Task: estimate the MACE-MPA-0+D3(BJ) (machine-learned potential) result for K3RbGe2As4 (Cm) (+2% uniaxial strain along [100]).
Answer: volume 30.7 Å³ per atom

Task: estimate the LDA result for In2SbTe (P4/mmm).
Answer: volume 27.7 Å³ per atom

Q: What does rVV10 give for Bi₂O₄Sr (C2/m, no. 12) (ε_[001] = +2%, uniaxial)?
A: The volume is 18.8 Å³ per atom.

Q: What does CHGNet 0.3.0+D3(BJ) (machine-learned potential) give for ordered SnS₁.₅Se₀.₅ (P-1, no. 2)?
A: The volume is 23.0 Å³ per atom.

Task: estimate the r2SCAN result for NbW₃ (Pm-3n, no. 223).
Answer: volume 16.7 Å³ per atom

Q: What does PBEsol give for Cd₂V₂O₇ (cadmium pyrovanadate) (C2/m, no. 12)?
A: The volume is 14.0 Å³ per atom.
Experiment gives Cd2V2O7 (P-1) a volume of 12.79 Å³/atom (296 K, diffraction).

Task: estimate the SOGGA11 result for beta-HgS (F-43m).
Answer: volume 28.7 Å³ per atom
Measurements on it find a volume of 25.05 Å³/atom (diffraction).

Q: What does r2SCAN give for CdAgPt2In2 (P-4m2)?
A: The volume is 21.3 Å³ per atom.